Simulation summary

| compound | symmetry | system | theory | result | measured |
|---|---|---|---|---|---|
| GeSiN2O | Cm | -1.2% uniaxial strain along [001] | GGA-PBEsol | lattice constant a 5.643 Å; lattice constant b 9.129 Å; lattice constant c 4.934 Å; density 3.782 g/cm³; mean distance to the nearest neighbour 1.710 Å; shortest distance from Si to its first shell of neighbours 1.638 Å | - |
| VWN2 | Imm2 | under uniaxial strain of -3% in the [100] direction | r²SCAN | lattice constant a 2.733 Å; lattice constant b 5.533 Å; lattice constant c 4.894 Å; density 11.79 g/cm³; mean distance to the nearest neighbour 2.111 Å; shortest distance from N to its first shell of neighbours 2.111 Å | - |
| BaSrHfSnO6 | P42/mmc | -1.5% biaxial strain in the (001) plane | GGA-PBEsol | lattice constant a 5.716 Å; lattice constant c 8.325 Å; density 7.546 g/cm³; mean distance to the nearest neighbour 2.200 Å; shortest distance from Hf to its first shell of neighbours 2.023 Å; longest distance from Hf to its first shell of neighbours 2.081 Å | - |
| clausthalite (lead(II) selenide) | - | at a pressure of 4 GPa | r²SCAN | lattice constant a 6.043 Å; density 8.616 g/cm³; mean distance to the nearest neighbour 3.021 Å; shortest distance from Pb to its first shell of neighbours 3.021 Å; longest distance from Pb to its first shell of neighbours 3.021 Å; change in volume -6.462 % | PbSe (NaCl type, Fm-3m) at ambient pressure: a = 6.15 Å; PbSe (clausthalite, Fm-3m) at ambient pressure: density = 8.269 g/cm³ (X-ray) |
| TiNbAlC | P-3m1 | - | GGA-PBEsol | lattice constant a 3.065 Å; lattice constant c 13.78 Å; density 5.325 g/cm³; mean distance to the nearest neighbour 2.315 Å | - |
| Mn3Ir | P63/mmc | - | GGA-PBE | lattice constant a 5.167 Å; lattice constant c 4.041 Å; density 12.69 g/cm³; mean distance to the nearest neighbour 2.460 Å; shortest distance from Mn to its first shell of neighbours 2.425 Å; longest distance from Mn to its first shell of neighbours 2.742 Å | Mn3Ir (L12 (AuCu3 type), Pm-3m): density = 11070 kg/m³ |
| ordered Mg0.25Zn0.75O | P3m1 | ε_biax = -1% in the (0001) plane | r²SCAN | lattice constant a 3.219 Å; lattice constant c 10.47 Å; density 5.027 g/cm³; mean distance to the nearest neighbour 1.966 Å; shortest distance from Zn to its first shell of neighbours 1.967 Å; longest distance from Zn to its first shell of neighbours 1.980 Å | - |
| tungsten disulphide (WS2) | P63/mmc | ε_biax = -3% in the (0001) plane | PBE+D3(BJ) | lattice constant a 3.059 Å; lattice constant c 12.26 Å; density 8.292 g/cm³; mean distance to the nearest neighbour 2.390 Å; shortest distance from W to its first shell of neighbours 2.390 Å; longest distance from W to its first shell of neighbours 2.390 Å | unstrained WS2 (hexagonal 2H, P63/mmc): a = 3.153, c = 12.343 Å (powder, 300 K, X-ray PDF refinement); unstrained WS2 (hexagonal, P63/mmc): density = 7.5 g/cm³ (298 K) |